Calculated properties

TaW₂ (Fmmm) (uniaxial [100] strain of -1%) was studied in GGA-PBEsol, where its D(E) averaged from about 0.2 eV below to about 0.2 eV above EF equals 0.437 states/eV per atom, its ⟨vF⟩ equals 8.026 10⁵ m/s, its strain energy per atom equals 1.926 meV atom⁻¹ and its uniaxial stress σ (positive in tension) equals -3.671 GPa.
Within r²SCAN, BaPd₂Bi₂ (P4/mmm) is found to have an atomic volume of 27.8 Å^3/atom.
Sc₂CoHfGe₃ (Pnma) was studied in GGA-PBE, where its a equals 11.90 Å, its b-axis length equals 3.991 Å and its c equals 10.27 Å.
δ′-NbN (P63/mmc) was studied in GGA-PBE, where its lowest zone-centre optic mode frequency (negative when imaginary) equals 168.8 cm^-1.
Within GGA-PBEsol, MnSiN₂ (Cm) (uniaxial [001] strain of -4.5%) is found to have a highest spin magnetic moment among all atomic sites of 1.843 Bohr magnetons, a strain energy per atom of 30.42 meV atom⁻¹ and a uniaxial stress σ (positive in tension) of -22.71 GPa.
Within GGA-PBE, Sn₃SeTe₂ (P-3m1) (under 8 GPa pressure) is found to have a lowest zone-centre optic mode frequency (negative when imaginary) of 70.28 cm^-1.
Within GGA-PBE, thortveitite-type Mn2P2O7 (C2/m) is found to have an a of 6.741 Å, a b-axis length of 8.682 Å, a c of 4.608 Å, a density ρ of 3.590 g/cm^3, a mean nearest-neighbour distance of 1.661 Å and a conventional unit-cell parameter β of 103.2 deg. Measurements on it find a = 6.62, b = 8.578, c = 4.538 Å (powder, 296 K, X-ray diffraction, on the paper's own axes) and a density of 3.707 g/cm³ (298 K).
Within GLLB-SC, Li₄NCl (R-3m) (ε_biax = -1% in the (0001) plane) is found to have an electron effective mass m* of 0.49 m₀.
ordered Ta₀.₅Nb₀.₅P (Imm2) (+3% biaxial strain parallel to (001), zero out-of-plane strain) was studied in rev-vdW-DF2, where its lowest zone-centre optic mode frequency (negative when imaginary) equals 141.4 cm^-1.
ordered Zr₀.₅Ti₀.₅H (Pm) was studied in MS2, where its D(E) averaged from about 0.4 eV below to about 0.4 eV above EF equals 0.562 states/eV per atom.
Within PET-OMat-S (machine-learned potential), Al₆P₅As (P3m1) is found to have a bulk modulus B of 79 GPa.
SiGe (Imm2) (+1.6% uniaxial strain along [100], other dimensions held) was studied in GGA-PBEsol (remark: doubtful: the gap is so narrow that the bands may be inverted), where its hole conductivity effective mass (directional harmonic mean) equals 0.146 m₀.